## ordered Mg₀.₈Cd₀.₂S (space group I4̄m2, #119), (100) slab, 6.0-Å-thick slab
HSE03 results
calculated smallest direct gap: 3.425 eV

## Cu3Ti-type Cu₃Sn
PET-OMAD-S (machine-learned potential) results
volume: 13.8 Å³ per atom
experiment: volume 14.05 Å³/atom (diffraction)

## LuSi₂NbO₈ (space group I4̄m2, #119), gallium dopant on a silicon site (site 1 of 2), site fraction 1/6
r²SCAN results
largest spin moment on one atom: 0.153 μB

## Th₂CoN₃ (space group Immm, #71), (100) slab, 7.0-Å-thick slab
GGA-PBEsol results
remark: doubtful
largest spin moment on one atom: 0.688 μB